First-principles data

According to r2SCAN+U, Ni1 O6 V2 [P-1] has a calculated band gap of 2.30 eV.
At the DD-r2SCANH level, AlP3O9 [P-3c1] shows a calculated band gap of 10.55 eV.
At the hybrid DFT (HSE06) level, K1 Nb1 O6 W1 [Ima2] shows a calculated band gap of 4.32 eV.
According to r2SCANh, Cs2 Ge1 Hg1 O4 [C2] has a calculated band gap of 3.53 eV.
At the r2SCANh level, RbKNb2O6 [Imm2] (no spin) shows a calculated band gap of 3.47 eV.
According to DFT (r2SCAN), Cu1 Rh1 S4 [P2_1/c] has a calculated band gap of 0.00 eV.
According to DFT (r2SCAN), Ti4MoCu [P4/mmm] has a calculated band gap of 0.00 eV.
At the DFT (r2SCAN) level, C2 Li1 N1 Sr1 [P1] (spin-unpolarized) shows a calculated band gap of 2.82 eV.
According to r2SCAN+U+rVV10, H6 Mg1 O6 Sn1 [R3] has a calculated band gap of 4.60 eV. In the lab, H6 Mg1 O6 Sn1 (cubic perovskite-type hydroxide, Pn-3) shows a band gap of 4.09 eV (powder, 300 K, UV-Vis diffuse reflectance).
According to DFT (r2SCAN), B1 La1 O3 [R3m] has a calculated band gap of 4.40 eV.
At the r2SCAN+rVV10 level, Fe1 Ga1 S3 [Cmc2_1] shows a calculated band gap of 1.30 eV.
At the DD-r2SCANH level, monoclinic Li2CO3 shows a calculated band gap of 10.40 eV. Measurements on it find an optical gap of 7.5 eV (roughly, between 7.1 and 7.6 eV by the onset's assumed shape, at 295 K, by reflection electron energy loss spectroscopy).
At the hybrid DFT (HSE06) level, Cu1 Se2 Y1 [P3m1] shows a calculated band gap of 2.10 eV.
According to HSEsol, Cl4 Cs2 Sr1 [I4/mmm] has a calculated band gap of 6.17 eV.
At the hybrid DFT (HSE06) level, O3 Rb1 Y1 Zn1 [R3m] shows a calculated band gap of 3.95 eV.
According to r2SCAN+rVV10, Cs1 Ir1 O2 [R-3m] has a calculated band gap of 1.76 eV.